1. Ga$_{3}$Al$_{3}$P$_{5}$As in No. 25, under uniaxial strain of +1% in the [100] direction: DFT (LDA) computed bandgap 1.3 eV
2. Pb$_{2}$ZnS$_{3}$ in No. 156: DFT-HSE06 computed bandgap 1.5 eV
3. In$_{6}$Se$_{7}$ in No. 11: r²SCANh (remark: doubtful) computed bandgap 0.7 eV; vs measured: band gap 0.34 eV (monoclinic, In6Te7 type, indirect)
4. α-manganese sulphate, (100) plane strained biaxially by +1.5%, remaining dimensions unchanged: DFT-PBE computed bandgap 1.6 eV
5. In$_{2}$GaP$_{3}$ in No. 156: DFT-r2SCAN computed bandgap 0.9 eV
6. Nowotny–Juza lithium zinc phosphide, under uniaxial strain of +1.5% in the [110] direction: DFT-PBE computed bandgap 1.3 eV; vs measured: unstrained LiZnP (F-43m): band gap 2.04 eV (optical measurement at room temperature)
7. RbKH$_{4}$N$_{2}$ in No. 6, under uniaxial strain of +1.5% in the [100] direction: GW (G₀W₀@PBEsol) computed bandgap 4.5 eV
8. Pb$_{2}$Hg$_{4}$S$_{3}$Te$_{3}$ in No. 156: DFT-r2SCAN computed bandgap 0.0 eV